Calculations on In2GaSb2As [Cm] with PBE yield an a of 14.84 angstrom, a lattice parameter b of 4.486 angstrom, a lattice parameter c of 6.351 angstrom, a mass density of 5.361 g/cm^3, a mean distance to the closest neighbouring atom of 2.632 angstrom and a cell angle beta (conventional cell) of 115.1 deg.
Calculations on Ba₂TiNbO₆ [P4/mmm, no. 123] with PBE yield an electronic DOS in a window of about ±0.4 eV centered on the Fermi energy of 0.218 states/eV per atom.
Calculations on the (112̄0) CoAg surface [R3̄m, no. 166] (film thickness 6.8 Å) with PBE yield a surface energy γ of 1.05 J/m².
With PBE, we obtain for the (112̄0) NbSiC₂ surface [R3m, no. 160] (film thickness 6.4 Å) an EA of 4.04 eV.
With PET-OMAD-S+D3(BJ) (machine-learned potential), we obtain for a sheet of 4H-SnS₂ [P6₃mc, no. 186] (2-layer) a cleavage energy of 0.52 J/m².
With PBE+D3(BJ), we obtain for a sheet of AgAlCl₄ [C2/m, no. 12] (1-layer slab) a mean distance to the closest neighbouring atom of 2.392 angstrom, a geometric thickness (center to center of the outermost atoms) of 2.736 angstrom, an a of 3.502 angstrom and a lattice parameter b of 6.829 angstrom.
With HSE06@PBE, we obtain for the (110) zinc blende SnC surface [F4̄3m, no. 216] (9.0 Å film with H-terminated surfaces) a calculated minimum direct band gap of 2.503 eV.
With r²SCAN, we obtain for M'-LuTaO₄ a calculated electronic band gap of 4.51 eV.
With PBEsol, we obtain for the (010) surface of FeB-type TiSi [Pnma] (10.9 Å film) an electronic DOS in a window of about ±0.2 eV centered on the Fermi energy of 0.554 states/eV per atom.
With LDA, we obtain for the (110) K₂MgMnF₆ surface [C2/m, no. 12] (film thickness 9.3 Å) a largest atomic spin magnetic moment of 4.856 μB.
With optB88-vdW, we obtain for a (0001) film of Al₂O₃ (t ≈ 9 Å, outermost Al atoms replaced with Sc) a VBM depth below vacuum of 3.06 eV.
With PBEsol, we obtain for Bi(Ti) in a sheet of TiSe₂ (with 14.3% bismuth) an electronic DOS in a window of about ±0.4 eV centered on the Fermi energy of 0.206 states/eV per atom.
Calculations on the (010) InAl₂As₃ surface [Imm2, no. 44] (film thickness 6.2 Å) with SCAN yield an EA of 4.98 eV.
Calculations on Sb(Pb) in PbSi₅ [P3m1, no. 156] (on 1 of 4 sublattice sites) with PBEsol yield an a of 3.987 angstrom, a lattice parameter c of 9.809 angstrom, an average nearest-neighbor distance at the 4-coordinate dopant site of 2.567 angstrom and a lattice volume change on a per-atom basis of -0.890 %.
Calculations on the (0001) surface of ilmenite CdSnO3 [R-3] (10.0 Å film) with MACE-MPA-0 (machine-learned potential) yield a surface energy γ of 0.62 J/m².
With HSEsol, we obtain for N(O) (site 10 of 12) in ordered W₀.₂₅Mo₀.₇₅O₃ [Pm, no. 6] (with 4.17% nitrogen) a calculated highest occupied to lowest unoccupied eigenvalue gap of 1.720 eV, a total magnetic moment per cell of 1 μB and a largest atomic spin magnetic moment of 0.691 μB.
Calculations on the (100) IrRh₂Sn surface [I4/mmm, no. 139] (film thickness 7.9 Å) with PBE yield an E_vac − EF of 4.67 eV.
With PBEsol, we obtain for the (112̄0) ordered In₀.₅Ga₀.₅P₀.₅Sb₀.₅ surface [R3m, no. 160] (film thickness 8.4 Å) a VBM depth below vacuum of 4.83 eV.
With LDA, we obtain for the (010) ordered In₀.₄Ga₀.₄Al₀.₂As surface [Cm, no. 8] (film thickness 8.2 Å) a mean distance to the closest neighbouring atom of 2.460 angstrom, a geometric slab thickness excluding atomic radii of 6.844 angstrom and a minimum atomic pair distance r_min of 2.408 angstrom.
With PBE, we obtain for ordered Hf₀.₂₅Ti₀.₂₅Zr₀.₅SiO₄ [C2, no. 5] an a of 6.680 angstrom, a lattice parameter b of 10.55 angstrom and a lattice parameter c of 6.680 angstrom.
Calculations on neutral Va(B) (site 12 of 12) in GaB₆As [C2, no. 5] (pure-element reservoirs, 32-atom supercell) with r2SCAN+rVV10 (remark: doubtful: it includes the strain energy of another functional's geometry) yield a formation enthalpy of 3.00 eV.
Calculations on the (110) Ba₂YNbO₆ surface [Fm3̄m, no. 225] (film thickness 6.0 Å) with PBEsol yield an EA of 2.62 eV.
With PBEsol, we obtain for TaNb2N3 [P-6m2] an electronic DOS in a window of about ±0.4 eV centered on the Fermi energy of 0.109 states/eV per atom.
Experiment gives undoped CdGa2S4 (defect chalcopyrite, I-4) a band gap of 3.44 eV (298 K). With LDA, we obtain for Sb(Cd) in CdGa₂S₄ [Fd3̄m, no. 227] (with 12.5% antimony) a calculated largest energy gap near the Fermi level of 0.549 eV and a calculated highest occupied to lowest unoccupied eigenvalue gap of 0.000 eV.
With r²SCAN, we obtain for SnZnSe₂ [R3m, no. 160] (remark: doubtful: it includes the strain energy of another functional's geometry) an E_f of -0.50 eV/atom.
Measurements on bulk CdCl2 (R-3m) find a band gap of 6.4 eV (single crystal, near-normal-incidence reflectance). With r2SCAN+D3(BJ), we obtain for a sheet of CdCl₂ [R3̄m, no. 166] (2-layer) a calculated electronic band gap of 4.46 eV.
Calculations on Sn2Si6Ge3C5 [Imm2] with PBEsol (remark: doubtful: it includes the strain energy of another functional's geometry) yield an E_mix (ref. SnSi₃Ge₄ and SnSi₃C₄, both Amm2) of 405.6 meV atom⁻¹.
As measured, Ag (Fm-3m) has a mean surface energy of 1.14 J/m². Calculations on the (110) Ag surface (film thickness 5.7 Å) with revPBE (remark: doubtful: it includes the strain energy of another functional's geometry) yield a surface energy γ of 0.73 J/m².
With PBEsol, we obtain for neutral Va(Nb) in Ta₂NbSi₆ [C222, no. 21] (pure-element reservoirs, 36-atom supercell) a formation enthalpy of 3.93 eV.
Calculations on CsKCl2 [P4/mmm] with LDA yield a calculated electronic band gap of 4.19 eV.
With PBEsol, we obtain for In3P2Sb [I-4m2] an a of 4.300 angstrom, a lattice parameter c of 18.20 angstrom, a mass density of 5.210 g/cm^3, a mean distance to the closest neighbouring atom of 2.603 angstrom and a minimum atomic pair distance r_min of 2.571 angstrom.
With SCAN, we obtain for the (100) ordered Sn₀.₅Ge₀.₅ surface [Pmm2, no. 25] (11.0 Å film with H-terminated surfaces) a VBM depth below vacuum of 4.60 eV.